DFT results

Compound & Space group & System & Theory & Remark & Result & experiment \\
\hline
BaSb2 & P21/m & +1.5% uniaxial strain along [010] & PBE & - & lattice constant a 5.225 Å; lattice constant b 4.527 Å; lattice constant c 9.466 Å; density 5.763 g/cm³; mean distance to the nearest neighbour 3.158 Å; shortest distance from Ba to its first shell of neighbours 3.555 Å & - \\
TaSiC$_{2}$ & P3m1 & - & LDA & doubtful: it includes the strain energy of another functional's geometry & formation energy 0.39 eV/atom & - \\
AgCu$_{7}$O$_{4}$ & R$\bar{3}$m & -4.5% axial strain in the [1$\bar{1}$00] direction & PBE & - & lattice constant a 5.947 Å; lattice constant c 16.04 Å; density 6.090 g/cm³; mean distance to the nearest neighbour 1.888 Å; shortest distance from O to its first shell of neighbours 1.832 Å; longest distance from O to its first shell of neighbours 1.921 Å & - \\
low cristobalite (silicon dioxide) & - & under uniaxial strain of -1.5% in the [001] direction, other dimensions fixed & PBEsol & - & computed smallest direct gap 5.895 eV & unstrained SiO2 (P42/mnm): optical gap = 8.75 eV (single crystal, 290 K, optical absorption threshold) \\
Na$_{2}$Mn$_{5}$O$_{10}$ & P$\bar{1}$ & - & PBE+U & - & volume 12.8 Å³/atom & - \\
ordered InTe$_{0.5}$Se$_{0.5}$ & - & 2D sheet & CHGNet 0.3.0+D3(BJ) (machine-learned potential) & without LO-TO splitting & highest zone-center phonon 168 cm-1 & - \\
CuCo$_{2}$Ni & P3m1 & with the lattice vectors of IrCo$_{2}$Ni & PBEsol & doubtful & density of states within about 0.2 eV of the Fermi level 0.846 states/eV per atom; spin polarisation near the Fermi level -58.77 % & - \\
InAlO3 & Cm & - & PBEsol & - & computed band gap 2.00 eV & - \\
Cs$_{2}$Tl$_{2}$Br$_{3}$Cl$_{3}$ & Fmm2 & - & PBEsol & - & lattice constant a 11.05 Å; lattice constant b 11.52 Å; lattice constant c 11.30 Å; density 4.712 g/cm³; mean distance to the nearest neighbour 2.935 Å & - \\
Ga$_{2}$NP & P3m1 & -1.5% equibiaxial strain in (0001) & WC & - & density of states within about 0.2 eV of the Fermi level 0.088 states/eV per atom & - \\
Bi$_{4}$Sb$_{2}$Te$_{9}$ & C2/m & - & PBE+D3(BJ) & - & formation energy -0.19 eV/atom & - \\
rock-salt indium(III) nitride & - & under uniaxial strain of +1.6% in the [001] direction, other dimensions fixed & GFN1-xTB (tight binding) & - & energy relative to the unstrained cell 3.497 meV/atom; uniaxial stress, positive in tension 4.279 GPa & - \\
Cu$_{2}$MnSnTe$_{4}$ & I$\bar{4}$2m & - & MACE-MPA-0 (machine-learned potential) & - & formation energy -0.18 eV/atom & - \\
scandia & Fdd2 & - & PBEsol & - & density 4.171 g/cm³; mean distance to the nearest neighbour 2.061 Å; lattice constant a 9.985 Å; lattice constant b 14.50 Å; lattice constant c 3.033 Å; mean distance from the Sc site to its 4 nearest neighbours 2.100 Å & Sc2O3 (body-centred cubic, Ia-3): density = 3.864 g/cm³ \\
SrTi$_{3}$O$_{6}$ & R32 & - & MACE-MPA-0 (machine-learned potential) & without LO-TO splitting & highest zone-center phonon 644 cm-1 & - \\
Mg$_{5}$ZnO$_{6}$ & Cmmm & P = 4 GPa & SevenNet-0 (machine-learned potential) & - & volume 9.5 Å³/atom & - \\
Ge3N4 & P31c & at 8 GPa & HSE06@PBE & - & computed band gap 4.16 eV & - \\
hexagonal tungsten(VI) oxide & P6/mmm & - & GLLB-SC & - & computed smallest direct gap 2.746 eV & WO3 (P21/c): smallest direct gap = 3.5 eV (direct optical gap, photoelectrochemical) \\
ordered Ge$_{0.25}$Si$_{0.75}$O$_{2}$ & C2 & +0.8% equibiaxial strain in (001) & PET-OMat-S (machine-learned potential) & - & volume 15.6 Å³/atom & - \\
NbWGe$_{2}$ & Pmmm & P = 3 GPa & r2SCAN & - & density of states within about 0.2 eV of the Fermi level 0.540 states/eV per atom; mean Fermi velocity 6.652 10⁵ m/s & - \\
HfTiC2 & R-3m & -2.25% biaxial strain in the (0001) plane & PBE & - & density of states within about 0.2 eV of the Fermi level 0.148 states/eV per atom; energy relative to the unstrained cell 20.17 meV/atom; mean in-plane stress, positive in tension -12.66 GPa & - \\
ordered Si$_{0.5}$Ge$_{0.5}$ & R$\bar{3}$m & - & PBE & - & shear modulus (Hill average) 55.62 GPa; Young's modulus (Hill average) 133.3 GPa; elastic constant C11 156.0 GPa; elastic constant C12 37.36 GPa; elastic constant C13 28.78 GPa & - \\
magnesium germanium nitride & R3m & -1.6% equibiaxial strain in (0001) & PBEsol & - & strain normal to the (0001) plane 0.634 % & - \\
AlGaO$_{3}$ & R32 & - & SevenNet-l3i5 (machine-learned potential) & - & volume 9.4 Å³/atom & - \\
Hf$_{2}$ZrMoO$_{8}$ & P2 & - & PBE & - & mean distance from the Mo site to its 6 nearest neighbours 2.051 Å & - \\
VNbSe$_{4}$ & Pmma & - & PBE & - & bulk modulus 35 GPa & - \\
Ge2SSe & Pmn21 & -1.6% biaxial strain in the (010) plane & PBE0@PBE & - & computed band gap 1.56 eV & unstrained Ge2SSe (alloy, Pnma): band gap = 1.38 eV (polarised absorption and photoreflectance) \\
PbAl$_{2}$ZrO$_{6}$ & R32 & - & r2SCAN & - & hole mass (harmonic mean over directions) 1.305 m_e & - \\
Au$_{2}$Ni$_{3}$Sn$_{2}$ & Cm & - & WC & doubtful: it includes the strain energy of another functional's geometry & formation energy -0.11 eV/atom & - \\
PtAl$_{3}$ & R$\bar{3}$m & with the lattice vectors of NiAl$_{3}$ & r2SCAN & - & mean distance to the nearest neighbour 2.589 Å; mean distance from the Pt site to its 6 nearest neighbours 2.559 Å & - \\
ordered Si$_{0.5}$Sn$_{0.5}$ & P$\bar{3}$m1 & - & SCAN & - & density of states within about 0.4 eV of the Fermi level 0.138 states/eV per atom & - \\
HfSiC$_{2}$ & R3m & - & AM05 & doubtful & electron effective mass 0.60 m_e & - \\